Calculated properties

rev-vdW-DF2//r2SCAN+rVV10 run on SiH2 adsorbed on a free monolayer of MoS2, coverage 0.72 per nm², intact (remark: not checked against measurements) finished: electronic adsorption energy ΔE_ads, exothermic negative = -1.13 eV
GGA-PBEsol run on planar-constrained hexagonal h-GaN with 8.33% of the cations replaced by Y, +3% biaxial strain relative to the wurtzite phase's (0001) plane, one Ga₄₄Y₄N₄₈ SQS cell (remark: the same calculation in HSE06 missed its lab check) finished: calculated band-gap energy (counting any defect levels) = 1.39 eV
HSE run on antiperovskite Y₃TlC, r2SCAN lattice parameters and atomic positions (remark: its Fermi surface is small, so slight doping could change this greatly) finished: ballistic-limit conductance per cross-sectional area, current crossing the (001) plane = 0.0235 ×10¹⁵ S/m², ballistic-limit conductance per cross-sectional area, current crossing the (110) plane = 0.0213 ×10¹⁵ S/m², ballistic-limit conductance per cross-sectional area, current crossing the (111) plane = 0.0218 ×10¹⁵ S/m²
HSE06+rVV10 on r2SCAN+rVV10 geometries run on one Mn atom on free-standing monolayer 1H-WSe2 with a vacancy of one W and all its six Se neighbours, where it lands, in a periodic sheet of 74 atoms finished: highest occupied level relative to vacuum on the atom side = -5.44 eV, bottom empty electronic level, measured from the vacuum level on the side where the atom sits = -5.03 eV
GGA-PBEsol run on CsCl-type ScAl finished: a-axis lattice constant = 3.3449 angstrom; vs experimental value: a = 3.388 Å
a mean-field microkinetic model on rev-vdW-DF2 (worse than guessing on published processes) run on thermal ALD of Ni2Si on Ni-terminated δ-Ni2Si(100) (axes b < a < c) from Ni(EtCp)2, then Si2Cl6, then H2, doses: 10 Pa for 2 s then 100 Pa for 10 s then 100 Pa for 10 s, with 5 s purges (remark: this model missed its lab check; growth from the precursor alone may be false; the model has no sink for the precursor's carbon, so any that stays limits growth; rests on which adsorbates are assumed to crowd each other; the precursor may go on decomposing, so the real window may end far lower; the film may be impure) finished: bottom of the ALD process temperature window, scan of 50–400 °C = 100 °C
r2SCAN+rVV10 run on Q³ α-cristobalite SiO₂(101) surface (4.9 SiOH nm⁻²), band of the Si-O stretch of OH bonded to Si (mixed with the bend of OH bonded to Si; motion of the slab's own bonds; 4 modes per cell) at the reacting site before the step O-H* + RuCp2 → O-Ru(C5H5)* + CpH, 1.6 nm² surface cell finished: average length of the stretching bonds = 1.630 angstrom, bond-parallel Cartesian force constant k∥ between the two bonded atoms = 26.4 eV/Å², relative contribution of the named vibration to the band = 50 %
PBEsol on HSE06 geometries run on theta-alumina, Hᵢ center, charge 0, spin 1/2, about Cs symmetry, nucleus: Al with 6 O at 1.83 to 2.01 Å, 4.29 Å from the atom with the most spin (remark: this charge is never the stable one) finished: ²⁷Al CQ = 4.14 MHz, Voronoi spin population of the atom = 0.006 electrons
r2SCAN+rVV10 run on uncovered (110) face of tungsten, C atom (in C2H5Zn; bonded to 2 H, C and Zn) of reacted ZnEt2 (split into C2H5Zn (on W) and C2H5 (on W)), θ = 0.88 nm⁻² (remark: other products may be lower) finished: smallest bond length d(C–H) = 1.09 angstrom, longest C–H bond length = 1.10 angstrom, d(C–C) = 1.53 angstrom, bond length d(C-Zn) = 1.96 angstrom, vertical position with respect to the top non-H surface atom prior to adsorption = 4.0 angstrom
PBE0-D3(BJ)//ωB97X-D3(BJ) run on gaseous SiH2FCl, name: chlorofluorosilane finished: vertical IE = 11.71 eV, adiabatic ionization energy = 11.37 eV
harmonic transition-state theory on RPBE//rev-vdW-DF2 run on reaction Mo((CH3)3CN)(NH3)* → Mo((CH3)3CN)(NH2)* + H* on Mo/N-terminated β-Mo2N(001) (remark: the program warned about an electronic state) finished: log10 k_fwd (s⁻¹) at 200 °C = 10.0, log10 k_fwd (s⁻¹) at 300 °C = 10.5, log10 k_fwd (s⁻¹) at 400 °C = 10.8, common logarithm of the rate constant of the back reaction in s⁻¹ per site, at 300 °C and unit coverages = -1.5
ωB97M-V//ωB97X-D3(BJ) run on removal of one oxygen atom from an isolated HNCO molecule to leave HNC, parent molecule: isocyanic acid (remark: not checked against measurements) finished: energy required to break the bond at T = 0 K = 5.75 eV